First-principles data

Task: estimate the rSCAN result for ZrZn (Pm-3m, cubic).
Answer: DOS within ~0.2 eV of E_F 0.224 states/eV per atom

Task: estimate the LDA result for Cu3Au-type Pt3Sn (under 8 GPa).
Answer: DOS within ~0.2 eV of E_F 0.286 states/eV per atom, mean Fermi speed 3.287 10⁵ m/s, intraband plasma frequency ω_p (isotropic average) 2.512 eV and directionally averaged resistivity–mean free path product 28.72 10⁻¹⁶ Ω m²

Q: What does PBEsol give for TiZn3 (Fm-3m)?
A: The DOS within ~0.2 eV of E_F is 0.468 states/eV per atom, the mean Fermi speed is 3.576 10⁵ m/s, the intraband plasma frequency ω_p (isotropic average) is 3.754 eV and the directionally averaged resistivity–mean free path product is 15.21 10⁻¹⁶ Ω m².

Task: estimate the PBE result for rock-salt YSe (Fm-3m).
Answer: DOS within ~0.2 eV of E_F 0.517 states/eV per atom, mean Fermi speed 8.133 10⁵ m/s, intraband plasma frequency ω_p (isotropic average) 6.296 eV and directionally averaged resistivity–mean free path product 10.65 10⁻¹⁶ Ω m²

Q: What does PBE give for L10 TiGa (P4/mmm) (on the lattice of TiAl)?
A: The DOS within ~0.2 eV of E_F is 0.749 states/eV per atom, the mean Fermi speed is 4.076 10⁵ m/s and the maximum site-projected spin moment is 0.000 μ_B.

Q: What does PBE give for hcp Y (P63/mmc, hexagonal) (under 1 GPa)?
A: The DOS within ~0.2 eV of E_F is 1.970 states/eV per atom and the mean Fermi speed is 2.572 10⁵ m/s.

Q: What does PBEsol give for B2 HfRu (Pm-3m) (on the lattice of LuRu)?
A: The DOS within ~0.2 eV of E_F is 0.221 states/eV per atom and the mean Fermi speed is 5.624 10⁵ m/s.

Q: What does PBE give for NbWSi4 (Cmmm, orthorhombic)?
A: The DOS within ~0.2 eV of E_F is 0.253 states/eV per atom.

Q: What does PBEsol give for TiMoN (I41md, tetragonal)?
A: The DOS within ~0.2 eV of E_F is 0.819 states/eV per atom, the G_VRH is 89.77 GPa, the Hill Young's modulus E_H is 233.6 GPa, the C11 is 451.4 GPa, the C12 is 209.5 GPa and the C13 is 135.0 GPa.

Q: What does PBEsol give for fcc Pd (ε_biax = +0.75% in the (001) plane)?
A: The DOS within ~0.2 eV of E_F is 2.139 states/eV per atom, the mean Fermi speed is 2.959 10⁵ m/s, the intraband plasma frequency ω_p (isotropic average) is 7.471 eV, the intraband plasma energy for polarisation parallel to the basal plane is 7.457 eV, the Drude plasma frequency for light polarized along c is 7.499 eV and the directionally averaged resistivity–mean free path product is 4.009 10⁻¹⁶ Ω m².
As measured, unstrained Pd (Fm-3m) has a plasma energy of 5.46 eV (Drude fit by eye to infrared optical constants) and a plasma energy of 5.5 eV.

Task: estimate the r2SCAN result for rock-salt NbC (Fm-3m, cubic) (under 7.5 GPa).
Answer: DOS within ~0.2 eV of E_F 0.337 states/eV per atom and mean Fermi speed 8.758 10⁵ m/s

Task: estimate the r2SCAN result for rock-salt HfC.
Answer: DOS within ~0.2 eV of E_F 0.119 states/eV per atom

Q: What does r2SCAN give for ZrCu2In (Fm-3m)?
A: The DOS within ~0.2 eV of E_F is 0.315 states/eV per atom and the mean Fermi speed is 7.298 10⁵ m/s.

Q: What does LDA give for delta-Ni2Al3?
A: The DOS within ~0.2 eV of E_F is 0.256 states/eV per atom.

Q: What does LDA (VWN) give for NiCu2Ag (P4/mmm) (on the lattice of NiCu2Zn)?
A: The DOS within ~0.2 eV of E_F is 0.492 states/eV per atom and the maximum site-projected spin moment is 0.000 μ_B.

Q: What does LDA give for hexagonal close-packed Ti?
A: The DOS within ~0.2 eV of E_F is 1.081 states/eV per atom and the mean Fermi speed is 2.507 10⁵ m/s.

Task: estimate the revPBE result for rock-salt TaC (Fm-3m, cubic) (+1% biaxial strain in (001), no Poisson relaxation).
Answer: DOS within ~0.2 eV of E_F 0.319 states/eV per atom, mean Fermi speed 9.480 10⁵ m/s, strain energy per atom 6.207 meV per atom and direction-averaged in-plane stress σ_ip (positive for tension) 8.059 GPa

Task: estimate the r2SCAN result for HfVNbN3 (I4mm, tetragonal) (constrained to the HfTiNbN3 lattice).
Answer: DOS within ~0.2 eV of E_F 0.538 states/eV per atom, intraband plasma frequency ω_p (isotropic average) 6.121 eV, intraband plasma energy for polarisation parallel to the basal plane 7.471 eV, Drude plasma frequency for light polarized along c 0.877 eV, directionally averaged resistivity–mean free path product 7.636 10⁻¹⁶ Ω m² and resistivity–mean free path product in the basal plane 5.126 10⁻¹⁶ Ω m²

Q: What does PBEsol give for antiperovskite La3AlN (Pm-3m)?
A: The DOS within ~0.2 eV of E_F is 0.515 states/eV per atom.

Q: What does r2SCAN give for TiTaAl2 (Pmmm, orthorhombic)?
A: The DOS within ~0.2 eV of E_F is 0.557 states/eV per atom, the mean Fermi speed is 4.647 10⁵ m/s, the G_VRH is 80.07 GPa, the Hill Young's modulus E_H is 202.6 GPa, the intraband plasma frequency ω_p (isotropic average) is 5.195 eV and the directionally averaged resistivity–mean free path product is 10.47 10⁻¹⁶ Ω m².

Task: estimate the r2SCAN result for AuCu3-type ScGa3.
Answer: DOS within ~0.2 eV of E_F 0.413 states/eV per atom, intraband plasma frequency ω_p (isotropic average) 7.142 eV and directionally averaged resistivity–mean free path product 8.953 10⁻¹⁶ Ω m²

Q: What does PBEsol give for AlB2-type ZrB2 (under 5 GPa)?
A: The DOS within ~0.2 eV of E_F is 0.101 states/eV per atom, the G_VRH is 254.5 GPa, the Hill Young's modulus E_H is 581.0 GPa, the C11 is 618.4 GPa, the C12 is 66.90 GPa and the C13 is 145.2 GPa.
Experiment gives ZrB2 (P6/mmm) at ambient pressure a shear modulus of 221 GPa, a C11 of 567.8 GPa (single crystal, 300 K) and a C12 of 56.9 GPa (single crystal, 300 K). Experiment gives ZrB2 (hexagonal, P6/mmm) at ambient pressure a Young's modulus of 490 GPa (293 K) and a C13 of 121 GPa.

Task: estimate the PBEsol result for WMoC (I41md, tetragonal).
Answer: DOS within ~0.2 eV of E_F 0.399 states/eV per atom, G_VRH 190.8 GPa, Hill Young's modulus E_H 476.8 GPa, C11 712.4 GPa, C12 110.3 GPa and C13 176.3 GPa

Task: estimate the PBE result for CoAgAl3 (P3m1, trigonal).
Answer: DOS within ~0.2 eV of E_F 0.276 states/eV per atom

Q: What does PBEsol give for TaWMoN3 (P3m1, trigonal)?
A: The DOS within ~0.2 eV of E_F is 0.448 states/eV per atom, the G_VRH is 185.8 GPa, the Hill Young's modulus E_H is 478.8 GPa, the C11 is 656.9 GPa, the C12 is 186.4 GPa and the C13 is 244.2 GPa.

Q: What does LDA give for VRuSi (F-43m, cubic) (constrained to the VCoSi lattice)?
A: The DOS within ~0.2 eV of E_F is 1.236 states/eV per atom and the mean Fermi speed is 2.875 10⁵ m/s.

Q: What does PBE give for diamond-cubic Ge (Fd-3m) (-0.75% biaxial strain in the (001) plane) (remark: doubtful)?
A: The DOS within ~0.2 eV of E_F is 0.025 states/eV per atom.

Q: What does PBEsol give for NbZrTi2N4 (P4/mmm, tetragonal)?
A: The DOS within ~0.2 eV of E_F is 0.399 states/eV per atom, the G_VRH is 175.5 GPa, the Hill Young's modulus E_H is 438.8 GPa, the C11 is 526.8 GPa, the C12 is 230.4 GPa and the C13 is 128.0 GPa.

Task: estimate the PBEsol result for AuIn2 (Fm-3m).
Answer: DOS within ~0.2 eV of E_F 0.349 states/eV per atom, mean Fermi speed 11.30 10⁵ m/s, intraband plasma frequency ω_p (isotropic average) 7.369 eV and directionally averaged resistivity–mean free path product 11.24 10⁻¹⁶ Ω m²

Task: estimate the WC result for ZrVC2 (P4/mmm, tetragonal).
Answer: DOS within ~0.2 eV of E_F 0.468 states/eV per atom and mean Fermi speed 4.079 10⁵ m/s

Q: What does SCAN give for TiAl (P2/m, monoclinic)?
A: The DOS within ~0.2 eV of E_F is 0.654 states/eV per atom.

Task: estimate the PBE result for WNb (Pm-3m, cubic).
Answer: DOS within ~0.2 eV of E_F 0.613 states/eV per atom